compound & symmetry & system & method & remark & result & experiment \\
\hline
strontium tantalum niobium oxide (Sr2TaNbO6) & P4/mmm & neutral niobium antisite on the tantalum site (Nb_Ta), 40-atom simulation cell & DFT (PBEsol) & - & density of states within about 0.4 eV of the Fermi energy 0.248 states/eV per atom & - \\
silver aluminum telluride (AgAlTe2) & Pmn21 & (100) slab, 8.8-Å-thick slab & SevenNet-0 (machine-learned potential) & - & specific surface energy 0.11 J/m² & - \\
gallium(II) sulfide (GaS) & R-3m & - & GW (G₀W₀@r2SCAN) & - & theoretical largest gap near E_F 2.752 eV; theoretical energy separation between the highest filled and lowest empty states 2.752 eV & GaS (3-layer polytype, R-3m): band gap 2.55 eV (film, room-temperature photoluminescence) \\
rubidium hexafluorobismuthate (RbBiF6) & R-3 & (11-20) slab, 7.8-Å-thick slab & r2SCAN+SOC & - & electron affinity χ 6.16 eV & - \\
MgZr6Sn & P-6m2 & - & r2SCAN meta-GGA & - & density of states within about 0.4 eV of the Fermi energy 0.846 states/eV per atom & - \\
Ni-Au-In compound NiAuIn4 & P4/mmm & - & HSE06 hybrid DFT & - & density of states within about 0.4 eV of the Fermi energy 0.322 states/eV per atom & - \\
ZnIn3AsTe4 & P1 & - & HSE06 hybrid DFT & - & theoretical largest gap near E_F 1.490 eV; theoretical energy separation between the highest filled and lowest empty states 1.490 eV & - \\
yttrium nickel copper arsenide (Y2Ni4CuAs3) & P-4m2 & neutral vacant nickel site (Vac_Ni) (site 1 of 3), 30-atom supercell, elemental reference states & PET-OMat-S (machine-learned potential) & - & E_f 0.68 eV & - \\
cadmium zinc sulfide (Cd5ZnS6) & R3 & neutral vacant cadmium site (Vac_Cd) (site 3 of 3), 24-atom supercell, elemental reference states & GAM & doubtful: it includes the strain energy of another functional's geometry & E_f 3.94 eV & - \\
NbAu4 & I4/m & (110) surface, 13.5 Å film & r2SCAN meta-GGA & - & specific surface energy 1.14 J/m² & - \\
Zr4Ni4LiAg & P4/m & - & optPBE-vdW & - & V/N 17.0 Å^3/atom & - \\
rubidium silver sulfide (RbAgS3) & - & thin (001)-oriented layer, thickness ≈ 10 Å, indices referred to the ordered cell, Te substituted for the outermost S & HSE06 hybrid DFT & - & theoretical min. direct gap 2.244 eV & - \\